First-principles data

1T-WS<sub>2</sub>, at 1 GPa by DFT-PBEsol -> DOS near E<sub>F</sub> (about ±0.2 eV) 0.374 states/eV per atom, average Fermi velocity 4.511 10⁵ m/s
TaNb5N6 (Imm2), -1% uniaxial strain along [001] by SevenNet-0 (machine-learned potential) -> strain energy 1.252 meV atom⁻¹, σ (uniaxial, tension positive) -3.632 GPa
WSiC<sub>2</sub> (P3m1), uniaxially strained by -0.5% along [11-20] by DFT-PBEsol -> DOS near E<sub>F</sub> (about ±0.4 eV) 0.331 states/eV per atom, strain energy 0.323 meV atom⁻¹, σ (uniaxial, tension positive) -1.813 GPa
TiReS<sub>3</sub>Se (P3m1) by PBE+D3(BJ) -> magnetization M 0.12 μB/atom
TaNbBi2 (C2) by DFT-PBE -> mass per unit volume 12.35 g/cm3, nearest-neighbor distance averaged over all atoms 2.885 angstrom, cell length a 5.438 angstrom, unit cell dimension b 12.59 angstrom, c-axis length 8.588 angstrom, lattice angle β of the conventional cell 108.3 deg
wolframite-type NiWO<sub>4</sub>, [100] axis strained by +3%, remaining dimensions unchanged by DFT-r2SCAN (remark: not the ground state) -> largest local magnetic moment (spin contribution) 1.662 μ_B, strain energy 7.013 meV atom⁻¹, σ (uniaxial, tension positive) 6.942 GPa; vs experiment: unstrained NiWO4 (P2/c): ordered moment 2.25 μB (single crystal, for Ni, single-crystal neutron diffraction)
RuCS (Pmn2<sub>1</sub>), ε<sub>biax</sub> = -1.2% in the (100) plane by DFT-PBE -> DOS near E<sub>F</sub> (about ±0.2 eV) 0.249 states/eV per atom, strain energy 5.972 meV atom⁻¹, mean in-plane normal stress in the tension-positive convention -6.456 GPa
cubic perovskite SrTiO<sub>3</sub>, [001] axis strained by -3%, remaining dimensions unchanged by DFT-PBEsol -> min. optical phonon freq. at Γ (imag. as negative) -109.7 cm^-1, ε<sub>∞</sub> (isotropic average) 6.327; vs experiment: unstrained SrTiO3 (Pm-3m): electronic permittivity 6.1 (from refractive index squared)